Simulation summary

According to DFT-r2SCAN, orthorhombic LaRu (space group Pnma) has an imaginary part of the interband dielectric function at 0.5 eV of 44, an imaginary part of the interband dielectric function at 0.75 eV of 41, an imaginary part of the interband dielectric function at 1 eV of 39, an imaginary part of the interband dielectric function at 1.25 eV of 37, an imaginary part of the interband dielectric function at 1.5 eV of 34 and an imaginary part of the interband dielectric function at 2 eV of 24.
According to DFT-r2SCAN, hexagonal Hf<sub>6</sub>NiSn<sub>2</sub> (space group P-62m) (remark: metallic, and in good metals electrons carry most of the heat) has a bulk-to-shear modulus ratio of 1.88, a longitudinal speed of sound of 4.25 km/s, a shear wave velocity of 2.37 km/s, a v<sub>m</sub> of 2.64 km/s, a T<sub>Debye</sub> of 286 K and an amorphous limit of the lattice thermal conductivity of 0.66 W/(m·K).
At the r2SCAN+rVV10 level, YMnInTe3 (space group Pnma) shows a magnitude of the Mn spin magnetic moment with spin-orbit coupling of 4.22 Bohr magnetons.
According to DFT-r2SCAN, orthorhombic ScPdAl<sub>2</sub> (space group Cmcm) has a magnitude of the Pd quadrupole coupling constant of 64.7 MHz, a highest-frequency Pd NQR line of 18.9 MHz, a principal component of the electric field gradient at the aluminum site of 1.39 ×10²¹ V/m², a η<sub>Q</sub>(Al) of 0.21, a magnitude of the Al quadrupole coupling constant of 4.93 MHz and a highest-frequency Al NQR line of 1.47 MHz.
According to DFT-HSE06, PbFe2(AsO4)2(OH)2 (space group C2/m) has a calculated VBM–CBM gap of 3.22 eV.
At the DFT-r2SCAN level, orthorhombic RaPb(SO<sub>4</sub>)<sub>2</sub> (space group Pmc2<sub>1</sub>) shows a m*<sub>h</sub>,b of 9.4 m_0, a m*<sub>h</sub>,a of 9.6 m_0 and a m<sub>h</sub>* (∥ c) of 13 m_0.
At the r2SCAN+U level, Ba2CuWO6 (space group I4/mmm) shows a mean atomic volume of 13.5 Å3/atom. Experimentally, Ba2CuWO6 (I4/m) has a volume of 13.37 Å³/atom (diffraction).
According to r2SCAN+rVV10, triclinic C<sub>10</sub>H<sub>11</sub>NO<sub>3</sub>S (space group P-1) has a shear modulus of 7.0 GPa, an elastic modulus (E) of 18.0 GPa, a Poisson coefficient of 0.28, a calculated density of 1.56 g/cm3, an incompressibility K of 13.0 GPa and a universal anisotropy index A^U of 1.5.
According to DFT-r2SCAN, trigonal Ti<sub>3</sub>Nb<sub>2</sub>Ga (space group P-3m1) has a heat of formation of -0.16 eV per atom.
At the DFT-r2SCAN level, tetragonal Ru<sub>2</sub>PdGa<sub>4</sub> (space group I4/mmm) shows a principal component of the electric field gradient at the ruthenium site of 4.60 ×10²¹ V/m², a η<sub>Q</sub>(Ru) of 0.65, a magnitude of the Ru quadrupole coupling constant of 51.2 MHz, a highest-frequency Ru NQR line of 14.4 MHz, a principal component of the electric field gradient at the palladium site of 10.8 ×10²¹ V/m² and a η<sub>Q</sub>(Pd) of 0.00.
According to r2SCAN+rVV10 shifted to the HSE06 gap, tetragonal In<sub>2</sub>AsP (space group P-4m2) has a calculated energy difference ΔE (absorption onset minus band gap) of 0.06 eV, a photon energy at which the direct absorption coefficient reaches 10 μm⁻¹ of 2.35 eV, an optical absorption coefficient for vertical transitions at a wavelength of 589 nm of 7.4 per μm and a maximum theoretical PV efficiency for a 0.5-micrometer-thick absorber (direct absorption only) of 27.1 %.
At the DFT-r2SCAN level, triclinic Li<sub>6</sub>Sn<sub>2</sub>O<sub>7</sub> (space group P-1) shows a ⟨V<sub>Bader</sub>⟩(Li) of 3.2 Å3, a ⟨V<sub>Bader</sub>⟩(Sn) of 9.7 Å3 and a ⟨V<sub>Bader</sub>⟩(O) of 16.2 Å3.
At the DFT-r2SCAN level, monoclinic Mg<sub>8</sub>PtGe<sub>2</sub> (space group C2/m) shows a perceptual lightness L* of 83, an a* of -1, a colour coordinate b* of -4 and a CIELAB chroma C* of 4.
According to r2SCAN+U, monoclinic Y<sub>2</sub>ZnMnO<sub>6</sub> (space group P2<sub>1</sub>/c) has a ⟨V<sub>Bader</sub>⟩(Y) of 11.9 Å3, a ⟨V<sub>Bader</sub>⟩(Zn) of 8.2 Å3, a ⟨V<sub>Bader</sub>⟩(Mn) of 6.5 Å3 and a ⟨V<sub>Bader</sub>⟩(O) of 11.9 Å3.
According to DFT-r2SCAN, orthorhombic MgZnNI (space group Pnma) has a Zn–N nearest-neighbor distance of 1.87 angstrom, a Mg–N nearest-neighbor distance of 2.05 angstrom and a Mg–I nearest-neighbor distance of 2.95 angstrom.
At the DFT-r2SCAN level, monoclinic Sr<sub>2</sub>Pt<sub>2</sub>Sn (space group C2/c) shows a compression modulus of 71 GPa.
At the r2SCAN+rVV10 level, Sr4GaP4 (space group P42/nmc) shows a magnitude of the Ga quadrupole coupling constant of 3.81 MHz, a highest-frequency Ga NQR line of 1.90 MHz, a principal component of the electric field gradient at the phosphorus site of 5.15 ×10²¹ V/m² and a η<sub>Q</sub>(P) of 0.26.
According to DFT-HSE06, cubic Ba<sub>2</sub>ZnTeO<sub>6</sub> (space group Fm-3m) has a calculated VBM–CBM gap of 2.62 eV. As measured, Ba2ZnTeO6 (12-layer polytype, R-3m) has a band gap of 3.52 eV (powder, UV-visible absorption).
At the DFT-r2SCAN level, tetragonal ScHfZn<sub>2</sub> (space group P4/mmm) shows a logarithmic volume derivative of the magnetic moment of 11.1 and an incompressibility K of 101 GPa.
At the r2SCAN+rVV10 level, rhombohedral Tl<sub>3</sub>Y<sub>3</sub>NpSe<sub>8</sub> (space group R-3m) shows an effective mass of conduction electrons within the a–b plane of 2.9 m_0.
At the DFT-r2SCAN level, orthorhombic Sr<sub>2</sub>PuO<sub>4</sub> (space group Pbam) shows a conduction-band effective mass along c of 7.3 m_0, a m<sub>e</sub>*[010] of 25 m_0 and an electron m* (∥ a) of 36 m_0.
At the r2SCAN shifted to the HSE06 gap level, orthorhombic LiCe<sub>2</sub>ScS<sub>5</sub> (space group Cmc2<sub>1</sub>) shows a calculated energy difference ΔE (absorption onset minus band gap) of 0.03 eV, a photon energy at which the direct absorption coefficient reaches 10 μm⁻¹ of 3.53 eV, an optical absorption coefficient for vertical transitions at a wavelength of 589 nm of 4.4 per μm and a maximum theoretical PV efficiency for a 0.5-micrometer-thick absorber (direct absorption only) of 28.7 %.
At the DFT-r2SCAN level, tetragonal LaNi<sub>4</sub>Sb<sub>2</sub> (space group P4<sub>2</sub>/mnm) shows a ρλ product along the least favorable axis of 17.3 ×10⁻¹⁶ Ω m².
At the DFT-r2SCAN level, monoclinic Pd<sub>3</sub>CuAu (space group C2/c) shows an imaginary part of the interband dielectric function at 3 eV of 11 and an imaginary part of the interband dielectric function at 5 eV of 5.2.
At the DFT-r2SCAN level, trigonal YMgPt<sub>2</sub>Ge<sub>2</sub> (space group P-3m1) shows a calculated energy gap including spin-orbit interaction of 0.00 eV.
At the DFT-r2SCAN level, rhombohedral EuZr<sub>4</sub>(PO<sub>4</sub>)<sub>6</sub> (space group R-3) shows a ⟨V<sub>Bader</sub>⟩(Eu) of 21.0 Å3, a ⟨V<sub>Bader</sub>⟩(Zr) of 10.1 Å3, a ⟨V<sub>Bader</sub>⟩(P) of 2.7 Å3 and a ⟨V<sub>Bader</sub>⟩(O) of 16.9 Å3.
According to r2SCAN+rVV10, rhombohedral zirconium disulfide (space group R-3m) has an electron band mass of 0.64 m_0.
According to DFT-r2SCAN, Nd2Pd2O7 (space group Fd-3m) has a Pd–O nearest-neighbor distance of 2.03 angstrom and a Nd–O nearest-neighbor distance of 2.25 angstrom.
According to r2SCAN+U, mangangordonite (MnAl<sub>2</sub>(PO<sub>4</sub>)<sub>2</sub>(OH)<sub>2</sub>·8H<sub>2</sub>O) has a local magnetic moment on Mn of 4.29 Bohr magnetons.
According to r2SCAN+rVV10, triclinic C<sub>15</sub>H<sub>17</sub>N<sub>3</sub>O<sub>3</sub> (space group P-1) has an energy separation between the two highest valence bands of 0.07 eV.
At the r2SCAN+rVV10 level, monoclinic Au<sub>4</sub>Sn<sub>2</sub>Bi<sub>3</sub> (space group C2/m) shows a 5d-projected local density of states at the Fermi level per eV per gold atom of 0.097, a 5s-projected local density of states at the Fermi level per eV per tin atom of 0.075, a 5p-projected local density of states at the Fermi level per eV per tin atom of 0.47, a 6s-projected local density of states at the Fermi level per eV per bismuth atom of 0.024 and a 6p-projected local density of states at the Fermi level per eV per bismuth atom of 0.65.
At the DFT-r2SCAN level, orthorhombic YPdPt (space group Cmcm) shows a perceptual lightness L* of 75, an a* of 2, a colour coordinate b* of -3 and a CIELAB chroma C* of 4.